Computed values

Crystal  Space group  Case  observed  Functional  Remark  Result
MoS2  -  sheet, +1.6% uniaxial strain in its plane, at right angles to a shortest lattice vector  -  DFT-LDA  -  conduction band minimum below the vacuum level 4.33 eV
K2InFeF6  Fm-3m  -  -  PBE+U  -  net spin moment 0.00 μ_B/atom
BiFeO3  P4mm  -  BiFeO3 (R3c): ordered moment = 3.9 μB (for Fe, give or take 0.2, including the spin that spreads onto neighbouring oxygen, at 5 K, by inelastic neutron scattering, on a single crystal)  LDA+U  -  maximum atom-resolved spin moment 4.065 μB
TaN  P63/mmc  on the lattice of HfN  -  GGA-PBEsol  -  density of electronic states g(E) within roughly 0.2 eV on either side of the Fermi level 0.263 states/eV per atom
ordered Ge0.0625Si0.9375  Amm2  +1.5% biaxial strain in the (010) plane  -  r²SCAN  doubtful  conduction-band effective mass 0.50 m₀
WTaS4  P-6m2  at 1.5 GPa  -  rev-vdW-DF2  -  density of electronic states g(E) within roughly 0.2 eV on either side of the Fermi level 0.391 states/eV per atom
Ag2H2OSe  Pm  -  -  GGA-PBEsol  -  shortest bond length from Ag to its first coordination sphere 2.168 Å; longest Ag bond length in the first coordination shell 2.349 Å
Mo3B  Cmcm  -  -  PET-OMat-S (machine-learned potential)  -  average volume per atom 13.2 Å³ per atom
Sn2SeTe  Amm2  -3% biaxial strain in the (001) plane  -  rev-vdW-DF2  -  longest Te bond length in the first coordination shell 3.031 Å; strain perpendicular to the (001) plane 0.579 %
In2AlPAs2  Imm2  -  -  PBEsol+D3(BJ)  -  conduction-band effective mass 0.06 m₀
ordered Na0.5Li0.5MnO2  P2/m  on the lattice of NaLiCo2O4  -  GGA-PBE  -  net spin moment 0.75 μ_B/atom
Ca2ZnO3  P-6m2  -  -  PBE0@PBE  -  computed lowest direct band-gap energy E_dir 4.008 eV
Ba3SrO4  Pm-3m  +3% uniaxial strain along [001]  -  rigid-ion Morse (force field)  -  average volume per atom 20.4 Å³ per atom
ordered In0.75Al0.25Sb  Pmm2  -0.75% biaxial strain in the (100) plane  -  GGA-PBEsol  -  longest In bond length in the first coordination shell 2.806 Å; strain perpendicular to the (100) plane 0.544 %
B2 CoFe  -  -  ordered moment = 3.05 μB (ordered CsCl type, for Fe, approximate)  GGA-PBEsol  -  density of electronic states g(E) within roughly 0.2 eV on either side of the Fermi level 0.824 states/eV per atom; spin polarization around the Fermi energy -61.28 %; maximum atom-resolved spin moment 2.723 μB
Al3PAsSb  P3m1  +1% uniaxial strain along [11-20]  -  PBE0  -  computed lowest direct band-gap energy E_dir 1.863 eV